First-principles data

optB86b-vdW gives CoBr2 (space group P-3m1) an aggregate shear modulus of 11.3 GPa, an effective isotropic Young modulus Y of 29.5 GPa, an isotropic Poisson's ratio of 0.303, a stiffness matrix element C11 of 59.5 GPa, a stiffness matrix element C12 of 29.0 GPa and a stiffness matrix element C13 of 10.3 GPa. r2SCAN+rVV10 predicts that LaSbS2Br2 (space group P21/c) has a cohesion energy of 4.22 eV per atom. r2SCAN, at 300 K with vibrations gives bcc Cr a cell volume per atom of 13 Å³ per atom. In the lab, Cr (Im-3m) shows a volume of 11.99 Å³/atom (diffraction). B3LYP predicts that A15 Mo<sub>3</sub>Si has a stiffness matrix element C33 of 466 GPa, a stiffness matrix element C44 of 108 GPa and a stiffness matrix element C66 of 108 GPa. When it is measured, the C44 is 130 GPa (single crystal, nanoindentation). optB86b-vdW gives ZrSiS (space group P4/nmm) a stiffness matrix element C33 of 222 GPa, a stiffness matrix element C44 of 88.2 GPa and a stiffness matrix element C66 of 131 GPa. PBEsol predicts that bismuthinite (Bi2S3) (space group Pnma) has a lattice parameter a of 11.189 Å, a unit-cell edge length b of 3.968 Å and a lattice parameter c of 10.947 Å. In the lab, it shows a = 11.316, b = 3.971, c = 11.178 Å (diffraction, on the paper's own axes). PBE0 predicts that orthorhombic CaZrO<sub>3</sub> (space group Pnma) has a theoretical E<sub>g</sub>^dir of 6.43 eV. vdW-DF-cx predicts that β-FeB has a bulk elastic modulus of 304 GPa. In the lab, FeB (Pnma) shows a bulk modulus of 248 GPa (powder, X-ray diffraction in a diamond anvil cell to 24 GPa). RPBE gives magnesite (MgCO<sub>3</sub>) (space group R-3c) a bulk elastic modulus of 92 GPa. When it is measured, the bulk modulus is 117 GPa. PBE+D3 predicts that cubic SrCl<sub>2</sub> has an ε<sub>∞</sub> of 2.93. When SrCl2 (Fm-3m) is measured, the electronic permittivity is 2.86 (Lorentz-oscillator analysis of infrared reflectivity). vdW-DF3-opt2 predicts that Mo2S3 (space group P21/m) has a cell volume per atom of 16 Å³ per atom. As measured, it has a volume of 16.48 Å³/atom (diffraction). PBE predicts that matlockite-type SrClF has an aggregate shear modulus of 22.7 GPa, an effective isotropic Young modulus Y of 58.7 GPa, an isotropic Poisson's ratio of 0.292, a stiffness matrix element C11 of 81.8 GPa, a stiffness matrix element C12 of 25.2 GPa and a stiffness matrix element C13 of 36.6 GPa. Experimentally, SrClF (P4/nmm) has a C11 of 93.8 GPa (ultrasonic and Brillouin scattering) and a C12 of 29.6 GPa (ultrasonic and Brillouin scattering). HSE06 with spin-orbit coupling gives Li2O (space group Fm-3m) (on the r2SCAN structure) a theoretical bandgap energy of 6.6 eV. In the lab, it shows an optical gap of 6.6 eV (optical absorption). PBE+D3 gives perovskite KNiF<sub>3</sub> (space group Pm-3m) a bulk elastic modulus of 79 GPa. Measurements on it find a bulk modulus of 85.07 GPa (perovskite, 298 K, adiabatic, ultrasonic pulse). PBE+D3 predicts that cubic TmPt<sub>3</sub> (space group Pm-3m) has an enthalpy of formation of -1.1 eV per atom. Measurements on TmPt3 (Pm-3m) find a formation enthalpy of -364.4 kJ/mol (powder, direct synthesis calorimetry). evGW0 predicts that wolframite InTaO4 (space group P2/c) (on the r2SCAN structure) has a theoretical bandgap energy of 6.0 eV. revTPSS predicts that hexagonal W<sub>5</sub>B<sub>21</sub> (space group P6<sub>3</sub>/m) has a cell volume per atom of 8 Å³ per atom. PBEsol, at 300 K with vibrations, on the crystal relaxed again in that predicts that spinel FeCr<sub>2</sub>O<sub>4</sub> has a cell volume per atom of 10 Å³ per atom. Experiment gives FeCr2O4 (Fd-3m) a volume of 10.50 Å³/atom (diffraction). revPBE gives tetragonal ErPO<sub>4</sub> an enthalpy of formation of -2.9 eV per atom. Experiment gives ErPO4 (I41/amd) a formation enthalpy of -1985 kJ/mol (powder, 298 K, oxide-melt drop solution calorimetry). RPBE predicts that TiOBr (space group Pmmn) (remark: it relaxed far from the starting structure) has a cell volume per atom of 23 Å³ per atom. As measured, TiOBr (Pmmn) has a volume of 18.77 Å³/atom (diffraction). HSE06 predicts that alpha-LiIO<sub>3</sub> has a lattice parameter a of 5.490 Å and a lattice parameter c of 5.211 Å. In the lab, it shows a = 5.48, c = 5.17 Å (E2_3). HSEsol gives rock-salt LiBr (space group Fm-3m) a theoretical bandgap energy of 6.2 eV. As measured, LiBr (Fm-3m) has an optical gap of 7.2 eV (lowest absorption peak). r2SCAN+rVV10 gives delafossite CuInO<sub>2</sub> (space group R-3m) (remark: without LO-TO splitting) a highest phonon wavenumber at q = 0 (without LO–TO splitting) of 679 cm^-1. Experimentally, CuInO2 (R-3m) has a highest zone-centre phonon of 678 cm⁻¹ (3-layer polytype, powder, Raman). rVV10 gives monoclinic Li<sub>2</sub>In<sub>2</sub>GeSe<sub>6</sub> (space group Cc) a lattice parameter a of 12.953 Å, a unit-cell edge length b of 7.517 Å, a lattice parameter c of 12.901 Å and a lattice angle β of 110.49 °. Measurements on it find a = 12.723, b = 7.453, c = 12.67 Å (single crystal, 296 K, single-crystal diffraction, on the paper's own axes).